Calculated properties

Crystal & Space group & Method & Volume [Å³/atom] & experiment \\
\hline
tetragonal BaPbF$_{4}$ & P4/nmm & HSE06+D3 & 17.2 & - \\
rhombohedral Li$_{4}$Ni$_{3}$NbO$_{8}$ & R-3m & r2SCAN & 9.0 & - \\
CrMnGeC & P63mc & PBE & 11.2 & - \\
orthorhombic Na$_{2}$PdSe$_{2}$ & Cmc2$_{1}$ & r2SCAN+rVV10 & 22.0 & - \\
tetragonal Li$_{2}$RhAs & P4/nmm & r2SCAN & 13.4 & - \\
rhombohedral calcium titanate & R3c & r2SCAN & 11.3 & CaTiO3 (Pnma): volume = 11.17 Å³/atom (298 K, diffraction) \\
monoclinic CsKPt$_{2}$Te$_{4}$ & Cm & r2SCAN+rVV10 & 32.1 & - \\
orthorhombic Ta$_{2}$CoB$_{2}$ & Immm & PBE & 11.1 & - \\
monoclinic LuYBr$_{3}$ & C2/m & r2SCAN+rVV10 & 29.0 & - \\
orthorhombic YMoIBr$_{5}$ & F222 & r2SCAN & 45.5 & - \\
orthorhombic AgHgSI & Pmma & HSE06+D3 & 28.1 & volume = 29.06 Å³/atom (diffraction) \\
rhombohedral ThHBr & R-3m & r2SCAN+rVV10 & 21.5 & - \\